Simulation summary

* YZnGa2Al4 [P4/mmm]: DFT (PBEsol) formation energy per atom -0.20 eV/atom
* Na3AsS4 [#217]: HSE06 hybrid DFT calculated density 2.550 g/cm^3, average nearest-neighbor distance 2.441 Å, lattice constant a 7.077 Å, avg. NN distance at the As site (4 neighbors) 2.170 Å
* CoPt2NiSi2 [R3m], -0.75% biaxial strain in the (0001) plane: r2SCAN+rVV10 volume per atom 13.5 Å³ per atom
* CuSiO3 [#51], +1.5% [010] uniaxial strain: rev-vdW-DF2+U (remark: not the ground state) total magnetic moment per atom 0.20 μB per atom
* K3MgCuBiO6 [C2]: r2SCAN meta-GGA (remark: doubtful) conduction-band effective mass 3.35 m₀
* Mo4Ir3Rh [#139]: PET-OMAD-S (machine-learned potential) S-wave velocity of the polycrystalline material 3.246 km s⁻¹, elastic-constant Debye temperature T_D 441.1 K
* LaCu2Al [R-3m]: DFT (PBEsol) elastic-constant Debye temperature T_D 273.4 K
* Zr2TiAu [#123], +1.6% biaxial strain parallel to (100), zero out-of-plane strain: PET-OMat-S (machine-learned potential) strain energy per atom 7.718 meV per atom, average in-plane stress (tensile positive) 3.727 GPa
* stannite Cu2CdSiTe4, -3% [100] uniaxial strain, lateral dimensions fixed: PET-MAD-S 1.6 (machine-learned potential) strain energy per atom 5.754 meV per atom, uniaxial stress (tension positive) -2.193 GPa
* LaRh2NiB [#123]: r2SCAN meta-GGA calculated density 9.278 g/cm^3, average nearest-neighbor distance 2.259 Å, lattice constant a 4.262 Å, cell length c 4.081 Å, avg. NN distance at the La site (12 neighbors) 2.972 Å
* MnP-type PtGe [#62], -1.5% (100) biaxial strain: r2SCAN meta-GGA (remark: without LO-TO splitting) top zone-centre optical mode 256 1/cm
* SrMg2Bi2 [I4/mmm], -2% biaxial strain in the (001) plane: r2SCAN meta-GGA lowest q = 0 optical phonon frequency ν_opt (minus sign if imaginary) 57.37 1/cm
* Cu2GaBTeSe3 [#1]: r2SCAN meta-GGA conduction-band effective mass 0.14 m₀
* D019 Fe3Ga [P63/mmc]: DFT (PBEsol) (remark: without LO-TO splitting) top zone-centre optical mode 310 1/cm
* wurtzite CdS [P63mc], -0.75% uniaxial strain along [1-100]: HISS+SOC (remark: without LO-TO splitting) top zone-centre optical mode 308 1/cm [lab value: CdS (F-43m): highest zone-centre phonon = 246 cm⁻¹ (film, 4.1 nm, 100 K, in situ resonant Raman)]
* body-centered cubic Li, -1.2% [001] uniaxial strain: PET-OMAD-S (machine-learned potential) strain energy per atom -0.023 meV per atom, uniaxial stress (tension positive) 0.005 GPa
* CsCl-type TiCo, applied [001]–[110] shear of +4.5%: MEAM (force field) (remark: without LO-TO splitting) top zone-centre optical mode 328 1/cm
* Cu2SiSeTe2 [#36]: DFT (PBEsol) lowest q = 0 optical phonon frequency ν_opt (minus sign if imaginary) 39.61 1/cm, lattice thermal conductivity at room temperature, averaged over x, y and z 6.022 W/m·K, mean κ_lat of the monoisotopic crystal at room temperature 6.144 W/m·K
* ZrOTe [#129]: DFT (PBEsol) (remark: without LO-TO splitting) top zone-centre optical mode 541 1/cm
* wurtzite AlN [P63mc], +1.5% shear strain between [0001] and [1-100]: r2SCAN meta-GGA strain energy per atom 0.902 meV per atom, shearing stress 1.859 GPa
* TiNbMoSi [#99]: DFT (PBEsol) lowest q = 0 optical phonon frequency ν_opt (minus sign if imaginary) 157.9 1/cm, ρ_ph(300 K) in the ab plane 29.41 μΩ·cm, ρ_ph(300 K) along c 41.49 μΩ·cm, λ 0.591, electron mean free path λ (300 K) 3.377 nm
* Ta4WV [#123]: HSEsol volume per atom 16.5 Å³ per atom
* Fr2ZnTe2 [Ibam]: DFT (PBEsol) arithmetic mean of the Voigt and Reuss shear moduli 5.84 GPa, E_VRH 15.61 GPa, Hill-averaged Poisson ratio 0.336, longitudinal wave speed c_L in a polycrystal 1.994 km s⁻¹, S-wave velocity of the polycrystalline material 0.991 km s⁻¹
* V2Cu3Pd3 [#21]: DFT (PBEsol) (remark: not the ground state; doubtful: the cell and its end members may not have kept one structure) enthalpy of mixing ΔH_mix from the I4/mmm end members VPd3 and VCu3 -49.10 meV per atom
* scheelite-type ScVO4: r2SCAN meta-GGA low-frequency dielectric constant 21.8
* GeSnO3 [#167]: mTASK hole conductivity effective mass (directional harmonic mean) 1.363 m₀
* TiMo3S6Te2 [#156], -1.5% (0001) biaxial strain: r2SCAN meta-GGA DOS within ~0.4 eV of E_F 0.156 states/eV per atom
* PbSn3S4 [#65]: r2SCAN meta-GGA formation energy per atom -0.48 eV/atom
* BSi2As [I-42d], +1% biaxial strain in the (100) plane: DFT-LDA calculated band gap 0.00 eV
* Ga5P2As3 [#160]: HSE06 hybrid DFT calculated band gap 1.80 eV [lab value: GaAs0.6P0.4 (alloy, F-43m): band gap = 1.91 eV (300 K)]
* pyrite-type ZnO2, +3% (001) biaxial strain: r2SCAN meta-GGA lowest q = 0 optical phonon frequency ν_opt (minus sign if imaginary) 120.6 1/cm
* gamma-TaNO, -4.5% [001] uniaxial strain: DFT (PBEsol) low-frequency dielectric constant 43.3